DFT results

Crystal & Symmetry & Theory & Volume per atom [Å^3/atom] & experiment \\
\hline
rock-salt HfN & Fm-3m & DFT (LDA) & 11.1 & volume 11.53 Å³/atom (diffraction) \\
ordered CdS$_{0.2}$Te$_{0.8}$ & Imm2 & PET-MAD-S 1.6 (machine-learned potential) & 33.0 & - \\
In$_5$P$_2$AsSb$_2$ & Cm & PET-OMat-S (machine-learned potential) & 30.9 & - \\
Ti$_4$PdPt$_3$Sn$_3$Si & R3m & PET-OMAD-S (machine-learned potential) & 18.6 & - \\